[DFT-PBE] Ti2RuIrO8 (Cmm2, No. 35), -1% uniaxial strain parallel to [010]: a-axis lattice constant = 6.575 Å, length of lattice vector b = 6.525 Å, c = 6.010 Å, density = 6.659 g/cc, average nearest-neighbor distance = 1.949 Å, distance from titanium to the closest atom in its first coordination shell = 1.927 Å
[DFT-PBEsol] wurtzite AlAs, under +3% shear between [0001] and [11-20]: average nearest-neighbor distance = 2.451 Å, distance from aluminum to the closest atom in its first coordination shell = 2.451 Å, maximum distance from Al to its first-shell neighbors = 2.467 Å
[DFT-PBE] TiNbRuCo (P4mm, No. 99): computed band gap = 0.00 eV
[DFT-PBE] Sb2Te2S, atomically thin sheet: E_form = -0.17 eV/atom
[DFT-PBE] rocksalt NaF (Fm-3m, No. 225) (remark: without LO-TO splitting): maximum zone-center phonon frequency (no LO-TO splitting) = 237 cm-1; vs experimental value: highest zone-centre phonon 250.5 cm⁻¹
[PBE+D3(BJ)] Mo2Se3Te (P3m1, No. 156), -1.5% (0001) biaxial strain (remark: without LO-TO splitting): maximum zone-center phonon frequency (no LO-TO splitting) = 347 cm-1
[DFT-PBE] Rh (Fd-3m, No. 227): K0 = 198 GPa; vs experimental value: Rh (Fm-3m): bulk modulus 270.4 GPa (300 K)
[PBE+U] LiCr3O6 (P2, No. 3): largest on-site spin moment = 2.910 μ_B
[DFT-r2SCAN] ZrTiGe2 (P-6m2), started as P-6m2: average volume per atom = 18.8 Å3/atom
[HSE06@PBE] K2NaAlF6 (Fm-3m), -1.5% biaxial strain in the (111) plane: computed band gap = 9.52 eV
[DFT-PBEsol] Ga2AlP2As (I-4m2, No. 119), lattice fixed to that of In2AlP2As: Voigt–Reuss–Hill shear modulus = 39.75 GPa, isotropic Young's modulus in the Voigt–Reuss–Hill (VRH) scheme = 88.21 GPa, elastic constant C11 = 95.49 GPa, elastic constant C12 = 1.25 GPa, elastic constant C13 = 16.62 GPa
[PET-OMat-S (machine-learned potential)] cubic ZrO2 (Fm-3m), at 3 GPa: average volume per atom = 11.0 Å3/atom; vs experimental value: ZrO2 (Fm-3m) at ambient pressure: volume 11.34 Å³/atom (diffraction)
[DFT-PBEsol] HfV3O8 (Pmmm, No. 47): maximum distance from V to its first-shell neighbors = 1.981 Å
[DFT-PBE] SnSiGe2 (R3m, No. 160): a-axis lattice constant = 4.173 Å, c = 20.52 Å, density = 4.701 g/cc, average nearest-neighbor distance = 2.489 Å, distance from germanium to the closest atom in its first coordination shell = 2.414 Å, maximum distance from Ge to its first-shell neighbors = 2.687 Å
[MACE-MPA-0+D3(BJ) (machine-learned potential)] SrAgPO4 (Cmcm): lowest optical phonon frequency at Γ (imaginary shown as negative) = 36.28 cm-1
[MACE-MPA-0 (machine-learned potential)] hcp Zn (P63/mmc, No. 194): elastic constant C44 = 17.57 GPa, Poisson's ratio (Voigt–Reuss–Hill average) = 0.322, polycrystalline longitudinal sound velocity = 3.440 km s⁻¹, aggregate shear-wave velocity VS = 1.765 km s⁻¹, θD from the mean sound velocity = 237.6 K; vs experimental value: C44 38.79 GPa (single crystal, 295 K), Poisson's ratio 0.25 (298 K), longitudinal speed of sound 4.17 km/s (plate (bulk) velocity), transverse speed of sound 2.44 km/s (polycrystal, 295 K), Debye temperature 234 K (3-layer polytype, calorimetric, Debye curve fitted where Cm = half of 3R)
[PBE+D3+U] Cu2CdSnO4 (C2/m): computed lowest direct bandgap = 0.855 eV
[rigid-ion Morse (force field)] SnSi2O6 (C222, No. 21): average volume per atom = 16.8 Å3/atom
[PET-OMat-S (machine-learned potential)] TiAgAl2 (Fm-3m, No. 225) (remark: without LO-TO splitting): maximum zone-center phonon frequency (no LO-TO splitting) = 284 cm-1
[HSEsol] Ga2AlAs3 (Imm2), +0.8% biaxial strain in the (001) plane: computed lowest direct bandgap = 1.541 eV
[DFT-PBEsol] CoNiRuAl (I-4m2): E_form = -0.17 eV/atom
[DFT-PBE] MgCdSe2 (P3m1, No. 156), ordering with P3m1 symmetry, 25% of pairs unlike: average volume per atom = 28.4 Å3/atom
[MACE-MPA-0 (machine-learned potential)] NbO4 (P4/mcc, No. 124): E_form = -1.14 eV/atom
[GFN1-xTB (tight binding)] Ti4VCN4 (R3m, No. 160), +1.5% (0001) biaxial strain: average volume per atom = 9.0 Å3/atom